Formula & Symmetry & Case & Theory & Remark & Result & experimental value \\
\hline
anti-ThCr2Si2-type Gd$_{2}$BiO$_{2}$ & - & -2% (001) biaxial strain & DFT-r2SCAN & - & density of states within about 0.2 eV of the Fermi energy 0.121 states/eV per atom; spin polarization near E$_{F}$ -3.38 %; maximum spin magnetic moment on a single atom 6.907 μB; E(ε) − E(0) 9.737 meV atom⁻¹; ⟨σ$_{∥}$⟩ (tension positive) -3.862 GPa & - \\
orthorhombic Rb$_{4}$Au$_{4}$Se$_{2}$TeS & Imm2, #44 & - & DFT-r2SCAN & - & longest Te–X distance (X = first-shell neighbor) 2.591 angstrom & - \\
PbCdSn2Se4 & Pmmm & - & PET-MAD-S 1.6 (machine-learned potential) & - & volume per atom 26.7 Å3/atom & - \\
tetragonal LaLuNb$_{2}$O$_{8}$ & I-4, #82 & - & r²SCAN+rVV10 & doubtful: the cell and its end members may not have kept one structure & energy of mixing ΔE$_{mix}$ (reference states: LaNbO$_{4}$ and LuNbO$_{4}$, both in space group I41/a) 24.28 meV atom⁻¹ & - \\
tetragonal Ti$_{2}$ZnPb & P4/mmm, #123 & - & DFT-HSE06 & without LO-TO splitting & top zone-centre optical mode 282 1/cm & - \\
rhombohedral Rb$_{2}$InBiCl$_{6}$ & R3, #146 & - & r²SCAN+SOC & doubtful: it includes the strain energy of another functional's geometry & formation energy per atom -1.54 eV atom⁻¹ & - \\
cubic Mn$_{3}$Sn & Fm-3m, #225 & - & r²SCAN+rVV10 & not the ground state & density of states within about 0.2 eV of the Fermi energy 0.781 states/eV per atom; average Fermi velocity 3.842 10⁵ m/s; spin polarization near E$_{F}$ -53.82 %; maximum spin magnetic moment on a single atom 3.916 μB & Mn3Sn (P63/mmc): ordered moment = 2.54 μB (single crystal, for Mn, single-crystal neutron diffraction at 300 K) \\
Al8PAs7 & R3m & - & PET-OMat-S (machine-learned potential) & - & second-order elastic constant C$_{44}$ 35.98 GPa; VRH Poisson's ratio 0.254; Vickers hardness (empirical model) 6.128 GPa; longitudinal wave velocity of the polycrystalline aggregate 5.970 km s⁻¹; aggregate shear-wave velocity V$_{S}$ 3.430 km s⁻¹; θ$_{D}$ from the mean sound velocity 397.6 K & - \\
monoclinic InGa$_{3}$P$_{3}$Sb & Pm, #6 & applied [010]–[100] shear of +2.25% & DFT-r2SCAN & - & E(ε) − E(0) 1.569 meV atom⁻¹; shear component of the stress tensor 0.944 GPa & - \\
Ti2Ru3IrAl2 & I-4m2 & - & PBEsol+DMFT & - & largest long-lived d-shell local moment in the paramagnetic state 0.065 μB; maximum instantaneous local moment of a d shell 1.521 μB; QP mass enhancement 1.101 & - \\
orthorhombic Li$_{3}$Ti$_{3}$Ir$_{3}$SnSi$_{2}$ & Imm2, #44 & - & HLE17 & - & calculated band gap 1.04 eV & - \\
orthorhombic Hf$_{6}$W$_{3}$PdAu$_{2}$ & Cmmm, #65 & - & DFT-PBEsol & - & bulk elastic modulus 172 GPa & - \\
rhombohedral Mg$_{2}$Cd$_{3}$Se$_{5}$ & R-3m, #166 & applied [1-100]–[11-20] shear of +1.8% & DFT-HSE06 & without LO-TO splitting & top zone-centre optical mode 300 1/cm & - \\
orthorhombic CaGe & Cmcm, #63 & +3% (001) biaxial strain & DFT-r2SCAN & without LO-TO splitting & top zone-centre optical mode 212 1/cm & - \\
rhombohedral BaB$_{2}$PbO$_{6}$ & R-3, #148 & - & MACE-MPA-0 (machine-learned potential) & - & volume per atom 14.3 Å3/atom & - \\
orthorhombic ScHgGaAl & Pmmm, #47 & - & DFT-PBEsol & without LO-TO splitting & top zone-centre optical mode 283 1/cm & - \\
tetragonal CoAl$_{2}$Cu & P4/mmm, #123 & - & v2-sregTM & - & calculated band gap 0.00 eV & - \\
KNaNb2O6 & R3m & - & SevenNet-l3i5 (machine-learned potential) & - & bulk elastic modulus 118 GPa & KNaNb2O6 (alloy, Amm2): bulk modulus = 120.3 GPa (98% dense, resonant ultrasound spectroscopy) \\
A7 elemental antimony & - & applied [1-100]–[0001] shear of +1.12% & DFT-HSE06 & - & density of states within about 0.2 eV of the Fermi energy 0.049 states/eV per atom; E(ε) − E(0) 0.403 meV atom⁻¹; shear component of the stress tensor 0.362 GPa & - \\
trigonal Ca$_{2}$MgSe$_{3}$ & P-3m1, #164 & constrained to the Ca$_{2}$MgS$_{3}$ lattice & DFT-HSE06 & - & calculated E$_{g}$ (direct) 3.895 eV & - \\
tetragonal AgNi$_{2}$Ga & P4/mmm, #123 & constrained to the PdNi$_{2}$Ga lattice & DFT-PBEsol & - & calculated band gap 0.00 eV & - \\
Sc2AlIn & Fm-3m & on the lattice of Sc2ZnIn & DFT-PBEsol & - & density of states within about 0.2 eV of the Fermi energy 0.485 states/eV per atom; average Fermi velocity 2.783 10⁵ m/s & - \\
HfSn2O6 & P-31m & +2.4% uniaxial strain along [0001], other dimensions held & LC-ωPBE & - & calculated E$_{g}$ (direct) 10.55 eV; E(ε) − E(0) 5.569 meV atom⁻¹; uniaxial stress (tension positive) 6.176 GPa & - \\
tetragonal CsTl$_{2}$NbSe$_{4}$ & I-42m, #121 & constrained to the RbTl$_{2}$NbSe$_{4}$ lattice & DD-RSH-CAM & - & calculated band gap 3.02 eV & - \\